A two-dimensional (2D) nanosheet of InGaSe2 (indium gallium selenide) (space group P6_3mc) (thickness of 3 layers) was studied in r2SCAN+D4, where its cleavage energy equals 0.23 J/m2. Pd3PAs (space group Pmm2) was studied in PET-OMAD-S (machine-learned potential), where its volume equals 17.7 Å³/atom. The (001) facet of B33 ZrNi (t_film = 8.1 Å) was studied in GGA-PBE, where its calculated band gap equals 0.00 eV. Experimentally, bulk ZrNi (CrB type, Cmcm) has a band gap of 0 eV (a metal, no gap). Na4H3F (space group Pm-3m) was studied in GGA-PBEsol, where its volume equals 13.3 Å³/atom. InGa3O6 (indium gallium oxide) (space group R3) was studied in DFT-LDA, where its calculated band gap equals 2.06 eV. When (In0.25Ga0.75)2O3 (alloy) is measured, the band gap is 4.55 eV (film). Within GGA-PBEsol, substitutional Se on the Br site (site 2 of 2) in cesium tetrafluorobromate (space group C2/m) (1/4 substitution) is found to have a substitution energy of -1.45 eV. Within GGA-PBE, substitutional Ni on the Cr site in NbCrP (niobium chromium phosphide) (space group Pnma) (1/8 substitution) is found to have a density of states within about 0.4 eV of the Fermi level of 0.759 states/eV per atom, a spin polarisation near the Fermi level of 9.41 %, a net spin moment of the cell of 8.29 μB and a largest spin moment on one atom of 1.128 μB. Within PET-OMAD-S (machine-learned potential), Ti2TaNbMo2Si12 (space group C2) is found to have a volume of 13.8 Å³/atom. Within GGA-PBEsol, the (11-20) facet of Ni-Cu compound NiCu3 (space group R-3m) (t_film = 5.0 Å) is found to have a mean distance to the nearest neighbour of 2.405 Å, a distance between the film's outermost nuclei of 3.617 Å and a shortest distance between two atoms of 2.354 Å. Within GGA-PBEsol, K2NiF4-type Ba2RuO4 (space group I4/mmm) is found to have a lattice constant a of 3.934 Å, a lattice constant c of 13.30 Å, a density of 7.092 g/cm³, a mean distance to the nearest neighbour of 2.189 Å and a shortest distance between two atoms of 1.967 Å. In experiments on it, a = 3.99, c = 13.43 Å (powder, X-ray diffraction). Ba2AgSb (space group Fm-3m) was studied in GGA-PBEsol, where its volume equals 34.2 Å³/atom. Within r2SCAN+rVV10, PrSbTe (space group P4/nmm) (remark: doubtful: it includes the strain energy of another functional's geometry) is found to have a formation energy of -1.49 eV/atom. The (010) facet of ZrTiN2 (zirconium titanium nitride) (space group Pmmn) (t_film = 6.7 Å) was studied in GGA-PBE, where its mean distance to the nearest neighbour equals 2.136 Å, its distance between the film's outermost nuclei equals 4.630 Å and its shortest distance between two atoms equals 2.019 Å. Within rev-vdW-DF2, Se substituting for Te in a sheet of HfSiTe (under +0.5% of biaxial strain in its plane, 1 in 8) (remark: doubtful) is found to have a work function of 4.67 eV. Within r²SCAN, lanthanum yttrium oxide (space group P3m1) is found to have a lattice constant a of 3.801 Å and a lattice constant c of 5.990 Å. In2GaSb3 (space group P3m1) was studied in PET-OMAD-S (machine-learned potential), where its lowest optical phonon at the zone centre (negative if imaginary) equals 34.37 cm⁻¹. Within GGA-PBE, a neutral O interstitial defect in θ-tantalum nitride (space group P-6m2) (simulation box of 36 atoms) is found to have a density of states within about 0.4 eV of the Fermi level of 0.044 states/eV per atom. Substitutional P on the O site in germanium dioxide (space group I4_1/amd) (1/20 substitution) was studied in GGA-PBEsol, where its lattice constant c equals 9.123 Å, its mean distance from the doped site to its 3 nearest neighbours equals 2.240 Å and its change in volume per atom equals 5.218 %. Within PW91, the (010) facet of α-zirconium monosilicide (t_film = 3.8 Å) is found to have a work function of 3.87 eV. Within HSE06@PBE, the (001) facet of monoclinic hafnium oxide (t_film = 5.2 Å) is found to have an ionization energy of 8.33 eV. Within r²SCAN, a neutral Sr monovacancy in fluorite-type strontium chloride (simulation box of 24 atoms) is found to have a mean outward shift of the defect site's first shell of neighbours of 0.085 Å and a largest shift of a host atom of 0.085 Å. A two-dimensional (2D) nanosheet of palladium selenite (space group P2_1/m) (thickness of 2 layers) was studied in optB88-vdW, where its hole mass (harmonic mean over directions) equals 1.790 m_e. A neutral Al monovacancy (site 3 of 4) in a sheet of Al8Te4SeS3 (supercell size: 32 atoms, reference: pure elements) was studied in r²SCAN, where its formation energy equals 1.42 eV. Ti2NbN3 (space group P-1) was studied in DFT-LDA, where its lattice constant a equals 2.996 Å, its lattice constant b equals 5.192 Å and its lattice constant c equals 7.928 Å. A two-dimensional (2D) nanosheet of 1T-hafnium diselenide (space group P-3m1) (1-layer-thick film) was studied in PBE+D3(BJ), where its ionization energy equals 5.47 eV. A two-dimensional (2D) nanosheet of SnGeSe2 (space group P2_1/m) (1-layer-thick film) was studied in rev-vdW-DF2, where its mean distance to the nearest neighbour equals 2.633 Å, its height between the outermost atoms equals 8.427 Å, its lattice constant a equals 4.058 Å and its lattice constant b equals 4.426 Å. A two-dimensional (2D) nanosheet of vanadium disulfide (space group P-3m1) (thickness of 2 layers) was studied in r²SCAN, where its work function equals 5.62 eV. Within GGA-PBEsol, a neutral Pb-on-Br antisite in Pb2F2ClBr (space group P4mm) (24-atom cell) is found to have a mean outward shift of the defect site's first shell of neighbours of -0.002 Å and a largest shift of a host atom of 0.599 Å. Within HSE06@PBE, a two-dimensional (2D) nanosheet of BiSbS3 (space group R3m) (thickness of 3 layers) (remark: doubtful) is found to have an electron affinity of 5.16 eV. Within PET-OMat-S (machine-learned potential), Hf2ZrTiS2Se6 (space group Cm) (remark: doubtful: it includes the strain energy of another functional's geometry) is found to have an energy of mixing from HfZrSSe3 and HfTiSSe3 in the C2/m structure of 2.941 meV/atom. Within r²SCAN, a neutral Mn monovacancy in Mn-Co-Ni compound MnCoNi6 (space group P4/mmm) (simulation box of 32 atoms) is found to have a density of states within about 0.4 eV of the Fermi level of 0.799 states/eV per atom, a spin polarisation near the Fermi level of -62.16 %, a net spin moment of the cell of 36.2 μB and a largest spin moment on one atom of 3.660 μB. Within GGA-PBEsol, substitutional Cl on the Se site in zinc-blende cadmium selenide (space group F-43m) (1/16 substitution) is found to have a lattice constant a of 6.114 Å, a mean distance from the doped site to its 4 nearest neighbours of 2.786 Å and a change in volume per atom of 1.187 %.